Calculated properties

wurtzite GaSb in P63mc, +1% biaxial strain in the (10-10) plane / PET-OMat-S (machine-learned potential) (remark: without LO-TO splitting) / highest optical phonon frequency at Γ: 207 1/cm [measured: unstrained GaSb (zinc blende, F-43m): highest zone-centre phonon = 225.6 cm⁻¹ (Raman scattering)]
GeSiO4 in No. 20 / HSE06@PBE / theoretical minimum direct band gap: 6.095 eV
ScGe2SbTe5 in No. 156 / LDA / orientationally averaged effective hole mass (harmonic average): 0.148 m_0
GaS in No. 166, biaxial ε∥ = -1.2%, (0001) plane / r²SCANh / theoretical bandgap: 2.4 eV [measured: GaS (3-layer polytype, R-3m): band gap = 2.55 eV (film, room-temperature photoluminescence)]
SrMnSbF in No. 129, -1.5% axial strain in the [001] direction / GGA-PBEsol / largest single-site spin moment (m_max): 3.510 Bohr magnetons / energy relative to the unstrained structure: 0.620 meV/atom / uniaxial stress (tension positive): -0.572 GPa
Ga2CO in No. 156 / SevenNet-0 (machine-learned potential) / wavenumber of the lowest-lying optical phonon at the Brillouin zone centre (negative if imaginary): 91.71 1/cm
In2PAs in No. 31 / GGA-PBEsol / atomic volume: 27 A^3/atom
La11Ni4In9 in No. 65, sheared by +1.12% between the [001] and [010] axes / r²SCAN+SOC / electronic DOS in a window of about ±0.4 eV centered on the Fermi energy: 0.641 states/eV per atom
β-Si3N4 in P63/m, +2.4% uniaxial strain along [11-20] / GFN1-xTB (tight binding) / atomic volume: 11 A^3/atom [measured: unstrained Si3N4 (P63/m): volume = 10.39 Å³/atom (200 K, diffraction)]
GaScBN3 in No. 156, in the GaAlBN3 lattice / HSEsol / theoretical minimum direct band gap: 4.145 eV
Ti2NbS2Se4 in No. 156, in the Ti2VS2Se4 lattice / LDA / theoretical bandgap: 0.0 eV
vacancy-ordered double perovskite Cs2PdI6 / GGA-PBEsol / atomic volume: 39 A^3/atom
PtHf in No. 123 / PW91 / electronic DOS in a window of about ±0.4 eV centered on the Fermi energy: 0.879 states/eV per atom
MgSnO2 in No. 99 / LDA / theoretical minimum direct band gap: 1.992 eV
WS2 in No. 194, +2.4% biaxial strain in (0001), no Poisson relaxation / LDA / theoretical bandgap: 0.7 eV [measured: unstrained WS2 (2H, P63/mmc): band gap = 1.3 eV (indirect)]
bcc Cr / GGA-PBEsol / bulk modulus K: 282 GPa [measured: bulk modulus = 162 GPa (bcc, single crystal, 300 K, adiabatic)]